{"compound": "Ga₂Al₃P₅", "space_group": "Imm2", "method": "DFT (PBEsol)", "volume [Å³ per atom]": 20.3}
{"compound": "HfZrTa2Si2", "space_group": "I4mm", "method": "rVV10", "volume [Å³ per atom]": 18.4}
{"compound": "Li₃ClI₂", "space_group": "Imm2", "method": "DFT (r2SCAN)", "static permittivity": 5.0}
{"compound": "La₂PtCu", "space_group": "Amm2", "system": "-1.2% (100) biaxial strain", "method": "mBEEF", "volume [Å³ per atom]": 24.6}
{"compound": "ZnSe", "system": "ε_[111] = +1.5%, uniaxial", "method": "Stillinger-Weber (force field)", "energy relative to the unstrained cell [meV/atom]": 1.276, "uniaxial stress, positive in tension [GPa]": 1.183}
{"compound": "Sr₂SnO₂SeS", "space_group": "Cm", "system": "(100) plane strained biaxially by +1%, remaining dimensions unchanged", "method": "DFT (r2SCAN)", "static permittivity": 19.2}
{"compound": "Cu₂AlGaTe₄", "space_group": "I4̄", "method": "r²SCAN+D3(BJ)", "energy of formation [eV per atom]": -0.35}
{"compound": "Ga₂AsSb", "space_group": "Cm", "method": "DFT-LDA", "volume [Å³ per atom]": 24.9}
{"compound": "LaPt₅Al₂", "space_group": "I4/mmm", "method": "SG4", "density of states within about 0.2 eV of the Fermi level [states/eV per atom]": 0.272}
{"compound": "Ga2Al3As5", "space_group": "Cm", "system": "-2.4% uniaxial strain along [100]", "method": "hybrid DFT (HSE06)", "calculated smallest direct gap [eV]": 2.087, "energy relative to the unstrained cell [meV/atom]": 5.604, "uniaxial stress, positive in tension [GPa]": -3.260}
{"compound": "Au₃Cu", "space_group": "I4/mmm", "method": "r²SCAN+SOC", "calculated band gap [eV]": 0.00, "lab value": "Au3Cu (ordered L1_2, Pm-3m): band gap = 0 eV (metallic, no gap)"}
{"compound": "half-Heusler MgPdSb", "space_group": "F-43m", "method": "hybrid DFT (HSE06)", "remark": "doubtful: it includes the strain energy of another functional's geometry", "energy of formation [eV per atom]": -0.77}
{"compound": "In₃Al₃AsN₄Sb", "space_group": "Cm", "method": "optB88-vdW", "remark": "doubtful", "density of states within about 0.4 eV of the Fermi level [states/eV per atom]": 0.210}
{"compound": "Ni₂AuCu₃", "space_group": "P4/mmm", "method": "DFT (PBEsol)", "lowest optical phonon at the zone centre (negative if imaginary) [cm⁻¹]": 99.71}
{"compound": "Au₃AlRh₂S₆", "space_group": "C2/m", "method": "DFT (PBEsol)", "bulk modulus [GPa]": 108}
{"compound": "TaAsSe", "space_group": "Pbcm", "method": "DFT (r2SCAN)", "volume [Å³ per atom]": 19.3}
{"compound": "Pb₆S₂SeTe₃", "space_group": "C2/m", "method": "DFT (PBEsol)", "volume [Å³ per atom]": 29.8}
{"compound": "YSc₂InN₄", "space_group": "Cmmm", "system": "+1% (001) biaxial strain", "method": "DFT (PBEsol)", "remark": "without LO-TO splitting", "top optical phonon [cm⁻¹]": 613}
{"compound": "CsNaZnS2", "space_group": "I-4m2", "method": "LDA+U", "remark": "without LO-TO splitting", "top optical phonon [cm⁻¹]": 360}
{"compound": "LaZrCo₂Pb₂", "space_group": "P3̄m1", "method": "DFT (r2SCAN)", "lowest optical phonon at the zone centre (negative if imaginary) [cm⁻¹]": 87.97}
{"compound": "AlInO₂", "space_group": "I4mm", "system": "uniaxial ε_[110] = +2%, ε⊥ = 0", "method": "DFT (PBEsol)", "static permittivity": 10.4}
{"compound": "ScZrRh₂", "space_group": "P4/mmm", "method": "OFR2", "volume [Å³ per atom]": 16.9}
{"compound": "IrPtAl₂", "space_group": "Cmme", "method": "DFT (PBEsol)", "volume [Å³ per atom]": 14.2}
{"compound": "EuNi2Si2", "space_group": "I4/mmm", "method": "DFT (PBEsol)", "lattice constant a [Å]": 3.968, "lattice constant c [Å]": 9.603, "density [g/cm³]": 7.148, "mean distance to the nearest neighbour [Å]": 2.449}
{"compound": "InPO₄", "space_group": "I4̄", "method": "DFT (PBEsol)", "elastic constant C33 [GPa]": 24.88, "elastic constant C44 [GPa]": 9.44, "Poisson's ratio (Hill average)": 0.284, "longitudinal speed of sound in a polycrystal [km/s]": 2.944, "transverse speed of sound in a polycrystal [km/s]": 1.616, "elastic Debye temperature [K]": 206.9}
{"compound": "Pb₂VO₄", "space_group": "I4/mmm", "system": "in the Ba₂VO₄ lattice", "method": "r²SCAN+rVV10", "largest spin moment on one atom [μB]": 0.852}
{"compound": "thortveitite-type Y₂Si₂O₇", "method": "DFT (PBEsol)", "shear modulus (Hill average) [GPa]": 59.50, "Young's modulus (Hill average) [GPa]": 157.0, "Poisson's ratio (Hill average)": 0.319, "longitudinal speed of sound in a polycrystal [km/s]": 7.458, "transverse speed of sound in a polycrystal [km/s]": 3.842, "elastic Debye temperature [K]": 545.4, "lab value": "shear modulus = 65 GPa, Young's modulus = 188 GPa (beta (type C), ceramic, 300 K, nanoindentation), Poisson's ratio = 0.32"}
{"compound": "KAuSe", "space_group": "Cmcm", "method": "DFT (r2SCAN)", "lattice constant a [Å]": 6.512, "lattice constant b [Å]": 8.129, "lattice constant c [Å]": 6.804, "density [g/cm³]": 5.810, "mean distance to the nearest neighbour [Å]": 2.730, "lab value": "a = 6.494, b = 8.107, c = 6.672 Å (diffraction, on the paper's own axes)"}
{"compound": "NbW₃TiC₅", "space_group": "P3m1", "method": "DFT (PBEsol)", "density of states within about 0.2 eV of the Fermi level [states/eV per atom]": 0.475, "spin polarisation near the Fermi level [%]": 15.34, "shear modulus (Hill average) [GPa]": 139.6, "Young's modulus (Hill average) [GPa]": 368.3, "elastic constant C11 [GPa]": 588.9, "elastic constant C12 [GPa]": 213.7}
{"compound": "BaCaBiPO₆", "space_group": "R3", "method": "DFT (r2SCAN)", "volume [Å³ per atom]": 13.0}
{"compound": "CdAl₄P₄Te", "space_group": "R3m", "method": "DFT (PBEsol)", "bulk modulus [GPa]": 75}
{"compound": "Rh₂CuGe", "space_group": "Fm3̄m", "method": "HSEsol", "calculated band gap [eV]": 0.00}